Task: estimate the DFT-r2SCAN result for ScFeSi2 (space group Pbam, #55).
Answer: volume 14.2 Å³ per atom

Q: What does DFT-r2SCAN give for Sc3B5O12 (space group Pmna)?
A: The volume is 8.4 Å³ per atom.

Task: estimate the r2SCANh result for Cu12Hg5InSn5BSe18S6 (space group P1, #1).
Answer: volume 23.0 Å³ per atom

When SnO2 (P42/mnm) is measured, the volume is 11.91 Å³/atom (diffraction).
Task: estimate the DFT-HSE06 result for anatase-type SnO2 (space group I4_1/amd, #141).
Answer: volume 13.5 Å³ per atom

Q: What does DFT-r2SCAN give for IrCuGa2 (space group P4/mmm, #123)?
A: The volume is 13.6 Å³ per atom.

Q: What does r2SCAN+rVV10 give for La4Ir11 (space group P-3m1)?
A: The volume is 18.4 Å³ per atom.

Task: estimate the DFT-HSE06 result for Mn5Sc2O8 (space group Cmmm, #65).
Answer: volume 11.6 Å³ per atom

Experiment gives Zr3GeO8 (I-42m) a volume of 10.91 Å³/atom (diffraction).
Q: What does DFT-r2SCAN give for Zr3GeO8 (space group I-42m, #121)?
A: The volume is 11.0 Å³ per atom.

Task: estimate the r2SCAN+rVV10 result for Cs20Na2Cu8TiNb8MoTe40 (space group C2, #5).
Answer: volume 39.1 Å³ per atom

Q: What does DFT-r2SCAN give for ThMgAl44Si14 (space group P4, #75)?
A: The volume is 15.9 Å³ per atom.

Task: estimate the DFT-r2SCAN result for MgZn3O4 (space group Cmcm, #63).
Answer: volume 12.3 Å³ per atom

Task: estimate the DFT-r2SCAN result for La3O4 (space group P-3m1, #164).
Answer: volume 18.4 Å³ per atom